DFT results

compound, space group, method, calculated band gap Eg [eV], lab value
ZrSe2, R3m, vdW-DF2, 0.20, ZrSe2 (P-3m1): band gap 1.18 eV